TaZn6Al (space group P4/mmm)
functional: DFT (LDA)
cell volume per atom: 14 Å^3/atom

rhombohedral RbIrS2 (space group R-3m)
functional: optB88-vdW
min. optical phonon freq. at Γ (imag. as negative): 83.83 cm⁻¹

antifluorite Mg2Si, at p = 3 GPa
functional: DFT (r2SCAN)
cell volume per atom: 20 Å^3/atom
measured: Mg2Si (Fm-3m) at ambient pressure: volume 21.34 Å³/atom (diffraction)

orthorhombic Pd2Cd5Au (space group Cmmm)
functional: hybrid DFT (HSE06)
min. optical phonon freq. at Γ (imag. as negative): 23.15 cm⁻¹

orthorhombic Li3Cl2At (space group Imm2)
functional: HISS
remark: without LO-TO splitting
ω_max(Γ): 382 cm⁻¹

cubic Al3BN4 (space group P-43m)
functional: sX-LDA
calculated minimum direct band gap: 4.376 eV

hexagonal BaGaSi (space group P-6m2)
functional: DFT (PBEsol)
average DOS within approximately ±0.4 eV of the Fermi level: 0.495 states/eV per atom
highest Γ-point phonon frequency of the simulation cell: 351.8 cm⁻¹
excess enthalpy over a mechanical mixture of P-3m1 BaSi2 and P-3m1 BaGa2: -43.45 meV atom⁻¹

In2Al5As4Bi3 (space group R3m)
functional: PET-OMat-S (machine-learned potential)
C44: 20.19 GPa
Poisson's ratio (Hill): 0.302
longitudinal acoustic velocity (polycrystalline average): 3.759 km/s
isotropic aggregate V_S: 2.004 km/s
Debye temperature (elastic): 216.5 K

2H delafossite CuAlO2, -2.4% (11-20) biaxial strain
functional: DFT (r2SCAN)
cell volume per atom: 10 Å^3/atom
measured: unstrained CuAlO2 (P63/mmc): volume 9.99 Å³/atom (diffraction)

monoclinic Sc4TiVPt6 (space group C2/m)
functional: DFT (r2SCAN)
formation energy: -1.1 eV per atom

Sr4SSe3 (space group P4/mmm)
functional: hybrid DFT (HSE06)
calculated band gap: 3.1 eV

trigonal AgCu2Al2 (space group P3m1)
functional: EAM (force field)
cell volume per atom: 16 Å^3/atom

orthorhombic Mo4IrPt3 (space group Amm2)
functional: HSE03+SOC
average DOS within approximately ±0.2 eV of the Fermi level: 0.461 states/eV per atom

rhombohedral Cd3Zn4Se7 (space group R3m), +2% biaxial strain in (0001), no Poisson relaxation
functional: Stillinger-Weber (force field)
strain energy: 9.542 meV atom⁻¹
mean in-plane normal stress in the tension-positive convention: 2.984 GPa

SrAl2S2Se2 (space group Cccm)
functional: rev-vdW-DF2
remark: doubtful: it includes the strain energy of another functional's geometry
formation energy: -1.5 eV per atom

Hg6S5Se (space group Pmm2)
functional: DFT (PBEsol)
formation energy: -0.2 eV per atom

orthorhombic HfSnO4 (space group Cmmm), at p = 6 GPa
functional: hybrid DFT (HSE06)
cell volume per atom: 12 Å^3/atom

triclinic ordered KCaI0.5Br2.5 (space group P1)
functional: PET-OMat-S (machine-learned potential)
cell volume per atom: 39 Å^3/atom

trigonal Al4N3P (space group P3m1)
functional: DFT (PBEsol)
bulk modulus B_0: 151 GPa

H2AlBr5 (space group P1)
functional: DD-r2SCANH
calculated band gap: 7.3 eV

orthorhombic Al3PAsSb (space group C2221)
functional: PET-OMAD-S (machine-learned potential)
min. optical phonon freq. at Γ (imag. as negative): 70.07 cm⁻¹
average κ_L at 300 K: 23.90 W/(m K)
isotopically pure lattice thermal conductivity κ_pure at 300 K, averaged over x, y and z: 24.18 W/(m K)

tetragonal MgTaCu2 (space group P4/mmm)
functional: DFT (PBEsol)
formation energy: 0.0 eV per atom

rhombohedral ordered PbS0.25Se0.5Te0.25 (space group R3m), at p = 1.5 GPa
functional: GFN1-xTB (tight binding)
min. optical phonon freq. at Γ (imag. as negative): 27.88 cm⁻¹

rhombohedral Na2LiAg3C6 (space group R32), +2.25% [11-20] uniaxial strain, lateral dimensions fixed
functional: DFT (r2SCAN)
mean NN distance: 1.753 Å
minimum first-shell distance around Na: 2.594 Å
maximum distance from Na to its first-shell neighbors: 2.617 Å

monoclinic AlGa2P2Sb (space group Cm), +2% biaxial strain in (100), no Poisson relaxation
functional: DFT (LDA)
strain energy: 9.956 meV atom⁻¹
mean in-plane normal stress in the tension-positive convention: 3.422 GPa

rhombohedral Sn2HfSiO6 (space group R3)
functional: r2SCAN+rVV10
cell volume per atom: 15 Å^3/atom

trigonal Li2H6PtO6 (space group P-3)
functional: HSE06+D3
lattice parameter along the a axis: 5.312 Å
c-axis lattice parameter: 4.463 Å
density: 4.735 g/cc
mean NN distance: 1.181 Å
average bond length from Li to its 6 closest atoms: 2.120 Å
measured: a = 5.341 Å

tetragonal ordered Ga0.5Al0.5N (space group P4/mmm)
functional: PET-MAD-S 1.6 (machine-learned potential)
cell volume per atom: 9 Å^3/atom

tetragonal CaNiCN (space group P4/nmm)
functional: DFT (LDA)
average DOS within approximately ±0.2 eV of the Fermi level: 0.329 states/eV per atom

1T-PtS2 (space group P-3m1), -1.5% biaxial strain in the (10-10) plane
functional: HSE06+D3
calculated minimum direct band gap: 1.662 eV

tetragonal WRuNi2 (space group P4/mmm)
functional: MS-B86bl
formation energy: 0.0 eV per atom

orthorhombic ordered Hf0.5Zr0.5O2 (space group Cmmm), at p = 6 GPa
functional: DFT (LDA)
cell volume per atom: 12 Å^3/atom